Calculated properties

| compound | symmetry | case | method | calculated band gap [eV] | experimental value |
|---|---|---|---|---|---|
| Au<sub>8</sub>Ag | I4/mmm | - | MGGAC | 0.0 | - |
| Ba<sub>2</sub>Sc<sub>2</sub>O<sub>5</sub> | P2<sub>1</sub>/c | - | r2SCAN | 3.8 | - |
| Al4SbAs3 | Amm2 | - | HSE06@PBE | 1.4 | - |
| L12 FePd<sub>3</sub> | Pm-3m | at 7.5 GPa | HSE06 | 0.0 | FePd3 (Pm-3m) at ambient pressure: band gap 0 eV (a metal, no gap) |
| ordered Ga<sub>0.25</sub>Al<sub>0.75</sub>N | C2/m | - | r²SCAN+D4 | 3.9 | Ga0.25Al0.75N (alloy, P63mc): band gap 5.2 eV (film, doped, 295 K, photoluminescence) |
| wurtz-stannite Cu<sub>2</sub>MnSiSe<sub>4</sub> | - | - | HSE06 | 1.8 | - |
| Cs4In4Po3Te | Cm | - | PBEsol | 0.0 | - |
| HfO<sub>2</sub> | Pbcn | +0.75% uniaxial strain along [001] | r2SCAN | 5.3 | unstrained HfO2 (amorphous): band gap 5.7 eV (electron energy loss spectroscopy) |
| V<sub>3</sub>Co | Pm-3n | -3% uniaxial strain along [001] | r²SCAN+rVV10 | 0.0 | - |
| ordered MgTe<sub>0.5</sub>S<sub>2.5</sub> | C2/c | - | r2SCAN | 0.0 | - |
| Li<sub>2</sub>PdBr<sub>6</sub> | R-3 | - | BEEF-vdW | 1.2 | - |
| SnGeTe<sub>3</sub> | P2<sub>1</sub>/c | - | r²SCAN+rVV10 | 0.5 | - |